Computed values

1. rhombohedral La2BiAlO6 (space group No. 148): SevenNet-0 (machine-learned potential) formation energy -2.73 eV atom⁻¹
2. Al5GaN6 (space group C2/m): PW91 (remark: doubtful: it includes the strain energy of another functional's geometry) formation energy -1.04 eV atom⁻¹
3. trigonal Nb2CN (space group No. 156): PET-OMat-S (machine-learned potential) formation energy -0.35 eV atom⁻¹
4. rock-salt TiN (space group Fm-3m): PBE formation energy -1.70 eV atom⁻¹; vs experiment: formation enthalpy = -338.1 kJ/mol (298 K)
5. tetragonal HfTiAg (space group No. 107): PET-OMat-S (machine-learned potential) formation energy -0.08 eV atom⁻¹
6. triclinic Pd4As3PBr4 (space group No. 1): LAK (remark: doubtful: it includes the strain energy of another functional's geometry) formation energy -0.27 eV atom⁻¹
7. hexagonal rubidium graphite (RbC8) (space group No. 191): MACE-MPA-0 (machine-learned potential) formation energy -0.16 eV atom⁻¹; vs experiment: RbC8 (Fddd): formation enthalpy = -47.8 kJ/mol
8. GeSiO4 (space group C2221): PBEsol formation energy -2.18 eV atom⁻¹
9. tetragonal CoNiCu (space group No. 107): PET-OMat-S (machine-learned potential) formation energy 0.06 eV atom⁻¹
10. trigonal SnSi3 (space group No. 156): PBEsol formation energy 0.14 eV atom⁻¹
11. hexagonal titanium dioxide (TiO2) (space group No. 194): MACE-MPA-0 (machine-learned potential) formation energy -3.16 eV atom⁻¹; vs experiment: TiO2 (rutile, P42/mnm): formation enthalpy = -945 kJ/mol (298 K)
12. HfTiSi2 (space group Pmc21): PBE formation energy -0.77 eV atom⁻¹
13. TaMoTe3Se, freestanding sheet: r2SCAN formation energy -0.42 eV atom⁻¹
14. trigonal TiPBr (space group No. 156): r2SCAN+D3(BJ) formation energy -1.03 eV atom⁻¹
15. trigonal WCrPN (space group No. 156): PET-OMat-S (machine-learned potential) formation energy -0.30 eV atom⁻¹
16. Sr2MgIn3Ag2 (space group I4mm): PBEsol formation energy -0.23 eV atom⁻¹
17. Heusler CuAuZn2 (space group Fm-3m): PET-OMAD-S (machine-learned potential) formation energy -0.16 eV atom⁻¹
18. Sc2Ge2S5 (space group P-3m1), sheet, 1 layer: r2SCAN (remark: doubtful: it includes the strain energy of another functional's geometry) formation energy -1.23 eV atom⁻¹
19. cubic magnesium arsenide (Mg3As2) (space group No. 224): PBEsol formation energy -0.44 eV atom⁻¹; vs experiment: Mg3As2 (phase not stated): formation enthalpy = -440 kJ/mol, or -0.91 eV/atom (298 K, Knudsen effusion mass spectrometry)
20. rhombohedral WSiC2 (space group No. 160): PET-OMAD-S (machine-learned potential) formation energy 0.28 eV atom⁻¹
21. rhombohedral SiGe5N8 (space group No. 166): PBE (remark: doubtful: it includes the strain energy of another functional's geometry) formation energy -0.10 eV atom⁻¹
22. orthorhombic Sc2In2AlN5 (space group No. 44): SevenNet-l3i5 (machine-learned potential) formation energy -0.82 eV atom⁻¹
23. orthorhombic Ca2ZnSn (space group No. 38): LDA (remark: doubtful: it includes the strain energy of another functional's geometry) formation energy -0.46 eV atom⁻¹
24. hexagonal tungsten disilicide: PBE formation energy -0.26 eV atom⁻¹; vs experiment: WSi2 (I4/mmm): formation enthalpy = -91.8 kJ/mol